Simulation summary

Compound, Space group, System, Functional, Result, lab value
tetragonal CuTlSe2, I-42d, +0.75% biaxial strain parallel to (001), MACE-MPA-0 (machine-learned potential), volume 26.7 Å³/atom, unstrained CuTlSe2 (I-42d): volume 24.81 Å³/atom (diffraction)
tetragonal ordered Ge0.5Si0.5O2, I-4, -2% [100] uniaxial strain, PBEsol, mean electron mass 0.56 m_e, -